Simulation summary

Ge₆SSe₃Te₂ (C2/m) (at 1.5 GPa) was studied in r2SCAN, where its atomic volume equals 22.7 Å^3/atom.
Ti₂MoVSi₄ (Pmm2) ((010) plane strained biaxially by +1.5%) was studied in PET-OMAD-S (machine-learned potential), where its atomic volume equals 14.3 Å^3/atom.
Within PBE, SrSnF₄ (R3̄m) is found to have an atomic volume of 17.2 Å^3/atom.
Within PET-OMat-S (machine-learned potential), Cu₂NF (P4̄m2) (at 5 GPa) is found to have an atomic volume of 11.4 Å^3/atom.
TaNbW₂S₈ (P1) was studied in r2SCAN+D3(BJ), where its atomic volume equals 18.7 Å^3/atom.
Within PBEsol, Si₃GeN₄SeO (P1) is found to have an atomic volume of 13.1 Å^3/atom.
LiZn₂ (P6/mmm) was studied in PBE, where its atomic volume equals 15.2 Å^3/atom.
Within rev-vdW-DF2, Ge₂SbGaTe₅ (P3m1) ((0001) plane strained biaxially by +1.5%) is found to have an atomic volume of 28.6 Å^3/atom.
stannite-type Cu₂ZnSnSe₄ (uniaxial strain ∥ [100]: +0.8%) was studied in r2SCAN, where its atomic volume equals 23.2 Å^3/atom. Experiment gives unstrained Cu2ZnSnSe4 (I-42m) a volume of 22.93 Å³/atom (diffraction).
SiO₂ (Pccn) was studied in optB88-vdW, where its atomic volume equals 13.8 Å^3/atom. As measured, SiO2 (P3221) has a volume of 12.55 Å³/atom (diffraction).
Within r2SCAN, NaBiTe₂ (P4/mmm) is found to have an atomic volume of 31.8 Å^3/atom.
Zr₂FeSe₂S₂ (Cm) was studied in PBE, where its atomic volume equals 21.4 Å^3/atom.